Simulation summary

Te₄V in P4/mcc, #124 | PBEsol | lowest optical phonon at the zone centre (negative if imaginary) -145.0 cm⁻¹
Ag₂Ga₂Y in I4/mmm, #139 | HSE06 | computed band gap 0.00 eV
Ba₂F₂Te₂Zn in P4̄m2, #115, strained +1.12% in shear between [001] and [100] | r2SCAN | mean distance to the nearest neighbour 2.670 Å | shortest distance from Te to its first shell of neighbours 2.692 Å | longest distance from Te to its first shell of neighbours 2.704 Å
Fe₄HfPd in F4̄3m, #216 | LDA | net magnetic moment 1.32 μB/atom
Ge₂LaO₇Sc in C2, #5 | HSE06 | computed smallest direct gap 5.832 eV
HgSSe₂TeZn₃ in Pm, #6 | Stillinger-Weber (force field) | volume 24.7 Å³/atom
Li₂Se₃Sn₂ in C2/m, #12 | r2SCAN | volume 24.8 Å³/atom
YC2 in C2/m | r2SCAN | volume 13.2 Å³/atom; vs experiment: YC2 (I4/mmm): volume = 13.95 Å³/atom (diffraction)
BeMgZn2S4 in P-42m, -1% biaxial strain in the (100) plane | r2SCAN | static dielectric constant 7.8
Co₄NiSc₅ in P4/mmm, #123 | PBEsol | formation energy -0.39 eV/atom
In₅P₄Sb in Imm2, #44 | r²SCAN+D4 | volume 27.1 Å³/atom
W₂O₃ (tungsten(III) oxide) in R3̄c, #167 | MS2 (remark: doubtful: it includes the strain energy of another functional's geometry) | formation energy -1.59 eV/atom
As₂La₃S in P3̄m1, #164 | mBEEF | volume 28.1 Å³/atom
Al₂As₇In₅ in R3m, #160 | PBEsol | bulk modulus 59 GPa
InMg₂Rh₃ in P3̄m1, #164 | MS1 | density of states within about 0.4 eV of the Fermi level 0.417 states/eV per atom | energy of mixing from RhIn and RhMg in the Pm-3m structure -88.70 meV/atom
HfS3 in P21/m, +4.5% uniaxial strain along [010] | PET-OMat-S+D3(BJ) (machine-learned potential) | lowest optical phonon at the zone centre (negative if imaginary) 67.30 cm⁻¹
CaAuSb in P63mc | LDA | density of states within about 0.2 eV of the Fermi level 0.063 states/eV per atom
Pd₄Ti in I4/m, #87 | r2SCAN | density of states within about 0.2 eV of the Fermi level 0.940 states/eV per atom
RhCu2Al in F-43m | r2SCAN | density of states within about 0.2 eV of the Fermi level 0.407 states/eV per atom | mean Fermi velocity 6.816 10⁵ m/s
L10 IrTa, [100] axis strained uniaxially by +1% | LDA | lowest optical phonon at the zone centre (negative if imaginary) 128.3 cm⁻¹
C₆MgN₆O₆Pb₂ in R3̄, #148 | MACE-MPA-0 (machine-learned potential) (remark: without LO-TO splitting) | highest zone-center phonon frequency 1483 cm-1
CsIN₃Rb in P42₁2, #90 | PBEsol (remark: doubtful) | mean electron effective mass 0.67 m_e
BeTe₂Zn in R3m, #160 | PBEsol on HSE06 bands + spin-orbit coupling | electron mobility at 300 K (mean over directions) 201.0 cm²/(V s) | electron mobility at 300 K (in the basal plane) 163.8 cm²/(V s) | electron mobility at 300 K (along c) 275.4 cm²/(V s) | electron mobility at 300 K (in the strained plane, on average) 163.8 cm²/(V s) | electron mobility at 300 K (normal to the strained plane) 275.4 cm²/(V s) | hole mobility at 300 K (mean over directions) 297.5 cm²/(V s)
B19 MoRh in Pmma, -1.2% uniaxial strain along [010] | HSE06 (remark: without LO-TO splitting) | highest zone-center phonon frequency 227 cm-1